Calculated properties

Formula & Space group & System & experimental value & Functional & Remark & Result \\
\hline
AlMn$_2$As$_3$ & P-6m2 & - & - & GGA-PBEsol & - & magnetization M 1.0 Bohr magnetons per atom \\
Ba3SrH6N2Se12 & P-6 & at 4 GPa & - & PET-OMAD-S+D3(BJ) (machine-learned potential) & - & volume per atom 19 Å³ per atom \\
Fe$_{10}$W$_2$Eu & Immm & - & - & PBE+U & - & formation energy per atom 0.1 eV atom⁻¹ \\
MoHfSe3Te & P3m1 & +2.25% [11-20]/[0001] shear strain & - & rev-vdW-DF2 & - & average DOS within approximately ±0.2 eV of the Fermi level 0.376 states/eV per atom; E(ε) − E(0) 0.336 meV/atom; τ$_{shear}$ 0.222 GPa \\
SnCdSe2 & R-3m & - & - & GGA-PBEsol & doubtful & c-axis length 19.76 Å \\
IrCo & R-3m & +0.8% uniaxial strain along [11-20] & - & PET-OMat-S (machine-learned potential) & not the ground state & E(ε) − E(0) 0.982 meV/atom; σ (uniaxial, tension positive) 2.994 GPa \\
NbN & Fm-3m & - & volume = 10.52 Å³/atom (diffraction) & GGA-PBE & - & volume per atom 11 Å³ per atom \\
zinc-blende SnC & - & - & - & MS2 & - & CBM effective mass 0.07 mₑ \\
Y$_2$EuO$_4$ & Fd-3m & - & - & PBE+U & - & volume per atom 17 Å³ per atom \\
alpha-Sc & - & +2.25% biaxial strain in (10-10), no Poisson relaxation & - & MACE-MPA-0 (machine-learned potential) & - & E(ε) − E(0) 7.791 meV/atom; average in-plane stress (tensile positive) 2.219 GPa \\
Ga$_4$Se$_3$S & P3m1 & - & - & r2SCAN+D3(BJ) & - & a 3.711 Å; c-axis length 31.83 Å; D$_{calc}$ 4.793 g/cc; mean nearest-neighbour (NN) spacing 2.419 Å \\
Zn$_3$Cd$_4$BeSe$_8$ & Pm & - & - & MACE-MPA-0+D3(BJ) (machine-learned potential) & without LO-TO splitting & highest Γ-point phonon frequency 477 cm-1 \\
NbTa$_2$TiSi$_8$ & Pmm2 & - & - & MACE-MPA-0 (machine-learned potential) & - & volume per atom 15 Å³ per atom \\
Al$_2$AsSb & R3m & biaxially strained by -1.5% in the (0001) plane & - & MACE-MPA-0 (machine-learned potential) & - & volume per atom 26 Å³ per atom \\
BiKGe$_2$O$_6$ & I-42m & - & - & GGA-PBEsol & - & CBM effective mass 0.58 mₑ \\
WNbTa$_2$O$_8$ & Imm2 & +1.6% biaxial strain in (001), no Poisson relaxation & - & PET-MAD-S 1.6 (machine-learned potential) & - & E(ε) − E(0) 14.57 meV/atom; average in-plane stress (tensile positive) 8.641 GPa \\
TiZrPb$_2$O$_6$ & Pmm2 & +4.5% biaxial strain in (001), no Poisson relaxation & - & r²SCAN & doubtful: the cells may differ in a second way, such as a distortion that only some of them made, so their differences needn't come from the stated change & directionally averaged hole effective mass (harmonic mean) 0.667 mₑ \\
Co3RuSiGe & Pm & - & - & r²SCAN & doubtful: it includes the strain energy of another functional's geometry & formation energy per atom -0.1 eV atom⁻¹ \\
Mo$_3$TaTi$_2$ & Cmmm & biaxially strained by -2% in the (001) plane & - & EAM (force field) & - & E(ε) − E(0) 15.38 meV/atom; average in-plane stress (tensile positive) -7.732 GPa \\
SnCd$_2$MgO$_4$ & Amm2 & - & - & r2SCAN+D3(BJ) & - & directionally averaged hole effective mass (harmonic mean) 0.693 mₑ \\
Cd2ZnCl6 & - & sheet & - & HSE & - & E$_{vac}$ − E$_{VBM}$ 8.7 eV \\
Mo$_3$WS$_8$ & P-6m2 & +1% biaxial strain in (0001), no Poisson relaxation & - & optB88-vdW & - & directionally averaged hole effective mass (harmonic mean) 0.695 mₑ \\
CdZnSSe & P3m1 & +1% biaxial strain in the (0001) plane & - & PET-OMat-S (machine-learned potential) & - & volume per atom 25 Å³ per atom \\
FeSnGe & Ima2 & spin-restricted & - & PBE+D2 & - & calculated bandgap 0.0 eV \\
AlTi$_3$B & Pm-3m & uniaxial [110] strain of -3.6%, laterally clamped & - & SevenNet-0 (machine-learned potential) & - & E(ε) − E(0) 8.472 meV/atom; σ (uniaxial, tension positive) -5.453 GPa \\
hexagonal close-packed Mg & - & - & bulk modulus = 34.1 GPa (298 K) & PET-OMat-S (machine-learned potential) & - & K$_0$ 31 GPa \\
IrLaSi$_3$ & I4mm & -3% biaxial strain in (001), no Poisson relaxation & unstrained IrLaSi3 (I4mm): band gap = 0 eV (a metal, no gap) & LDA & - & calculated bandgap 0.0 eV \\
SnPbSr$_2$O$_6$ & I4/m & at 6 GPa & - & AM05 & - & directionally averaged hole effective mass (harmonic mean) 1.614 mₑ \\
GeSc$_2$Sb$_2$Te$_7$ & P3m1 & - & - & LDA & - & calculated bandgap 0.5 eV \\
LiCaHgAl & F-43m & - & - & SevenNet-l3i5 (machine-learned potential) & - & formation energy per atom -0.3 eV atom⁻¹ \\
Sr2ScNbO6 & I4/mmm & - & - & GGA-PBEsol & - & relative energy vs. Amm2 ordering -35.62 meV/atom \\
Pd$_2$Pt & Cmcm & - & - & WC & - & volume per atom 15 Å³ per atom \\